Computed values

According to r²SCAN, Co7Ga (Fm-3m) has a formation energy per atom of -0.02 eV atom⁻¹.
At the HSE06 level, NaAgS (P4/nmm) shows a volume of 20.0 Å³ per atom.
At the PBEsol level, ZnCdSe2 (Cm) (at 1 GPa) shows a lowest Γ-point phonon frequency excluding acoustic modes (imaginary reported as negative) of 34.42 1/cm.
At the MACE-MPA-0 (machine-learned potential) level, In2Rh (Cmc21) (+3% [001] uniaxial strain) shows an E(ε) − E(0) of 2.923 meV per atom and a σ_uniaxial (tensile > 0) of 1.329 GPa.
According to PBEsol, S3SeTeZn5 (R3m) has a volume of 21.5 Å³ per atom.
At the PET-OMAD-S (machine-learned potential) level, N4Zr3 (R-3m) (under biaxial strain of +0.8% in the (0001) plane) shows a volume of 12.1 Å³ per atom. In experiments on unstrained N4Zr3 (I-43d), the volume is 10.94 Å³/atom (diffraction).
According to WC, F6KRh (R-3) (at 5 GPa) has a near-Fermi-level density of states (DOS, window half-width ≈ 0.2 eV) of 0.730 states/eV per atom, a spin polarization near the Fermi level of -99.90 % and a maximum local spin moment of 1.172 Bohr magnetons.
According to PBEsol, rock-salt HfN (Fm-3m) (+2% biaxial strain in the (111) plane, other dimensions held) has a resistivity ρ at 300 K of 13.4 μΩ-cm. When unstrained HfN (cubic, Fm-3m) is measured, the resistivity is 33 μΩ cm (298 K).